Calculated properties

* FeGe2 (I4/mcm): optB86b-vdW a 5.868 Å, unit cell dimension c 4.914 Å; vs measured: a = 5.911, c = 5.001 Å (C16 type)
* orthorhombic BaSi2O5 (Pnma): HSE06+D3 theoretical band gap 6.73 eV
* monoclinic Zn2MoO4(SeO3) (P21), r2SCAN-optimized structure: HSE06 with spin-orbit coupling theoretical band gap 5.30 eV
* MnP-type IrSi (Pnma): HSE total magnetic moment per atom 0.12 μB per atom
* 1T-PtS2: HSE06, corrected for spin-orbit coupling (remark: it relaxed far from the starting structure) theoretical direct band gap 2.50 eV
* BaMn2As2 (I4/mmm): r²SCAN+D3 formation energy per atom -1.00 eV atom⁻¹
* cubic Pd2HfGa (Fm-3m): SCAN total magnetic moment per atom 0.00 μB per atom
* ErAu (Pm-3m): r²SCANh a 3.534 Å; vs measured: a = 3.527 Å (diffraction)
* ThSi2-type USi2: RPBE formation energy per atom -0.35 eV atom⁻¹; vs measured: formation enthalpy -129.7 kJ/mol, or -0.4481 eV/atom (tetragonal, 298 K)
* orthopyroxene MnGeO3: r²SCAN+U v_L 5.87 km s⁻¹, speed of sound (shear) 3.10 km s⁻¹, Debye temperature θ_D 446 K; vs measured: Debye temperature 230 K (orthopyroxene (enstatite type), calorimetric, from heat capacity between 15.6 and 29 K); MnGeO3 (ilmenite structure, R-3): longitudinal speed of sound 6.96 km/s (polycrystal), transverse speed of sound 3.61 km/s (polycrystal)
* CdMoTeO6 (P-421m): r²SCAN+rVV10 theoretical band gap 3.46 eV; vs measured: band gap 3.59 eV (tetragonal)
* tetragonal CeRu2Si2 (I4/mmm): HSEsol volume 16.9 Å³ per atom; vs measured: volume 17.15 Å³/atom (diffraction)
* orthorhombic TiOBr (Pmmn): GGA-PBE (remark: it relaxed far from the starting structure) volume 20.9 Å³ per atom; vs measured: volume 18.77 Å³/atom (diffraction)
* tetragonal BaMn2P2 (I4/mmm): r²SCAN+D4 a 4.020 Å, unit cell dimension c 13.009 Å; vs measured: a = 4.037, c = 13.061 Å
* YAG (Y3Al5O12): PBE+D3 high-frequency dielectric constant 3.63; vs measured: electronic permittivity 3.5 (garnet)
* rutile MnF2 (P42/mnm): r²SCAN single-crystal elastic constant C33 168 GPa, single-crystal elastic constant C44 27.9 GPa, single-crystal elastic constant C66 72.4 GPa; vs measured: C33 165.3 GPa (295 K, average of earlier room-temperature measurements), C44 32.01 GPa (single crystal, 200 K, ultrasonic velocity), C66 69.7 GPa (295 K, average of earlier room-temperature measurements)
* tetragonal MnNi (P4/mmm): revTPSS spin magnetic moment of Mn 3.08 μ_B, spin magnetic moment of Ni 0.00 μ_B; vs measured: MnNi (CuAu (L1_0) type, P4/mmm): ordered moment 4 μB (for Mn, 77 K, neutron diffraction)
* NbBr5 (P-1): r²SCAN+D4 formation energy per atom -1.02 eV atom⁻¹; vs measured: NbBr5 (monoclinic): formation enthalpy -556 kJ/mol, or -0.96 eV/atom (298 K)
* chalcopyrite CdSnAs2 (I-42d): LAK single-crystal elastic constant C33 69.6 GPa, single-crystal elastic constant C44 34.8 GPa, single-crystal elastic constant C66 34.0 GPa
* brannerite-type MgV2O6: MS2 volume 11.2 Å³ per atom; vs measured: volume 11.28 Å³/atom (diffraction)
* Heusler Pd2ZrSn: GGA-PBE a 6.637 Å; vs measured: a = 6.561 Å (cubic MnCu2Al-type full Heusler, 300 K, powder XRD)
* ZrI3 (Pmmn): BLYP (remark: it relaxed far from the starting structure) a 6.887 Å, b-axis lattice constant 22.413 Å, unit cell dimension c 12.932 Å; vs measured: a = 6.679, b = 12.594, c = 7.292 Å (293 K, diffraction, on the paper's own axes)
* orthorhombic K2PdSe10 (Pbam): r²SCANh volume 30.4 Å³ per atom
* K2ReH9 (P-62m), on the r2SCAN structure: r²SCAN0 theoretical direct band gap 7.48 eV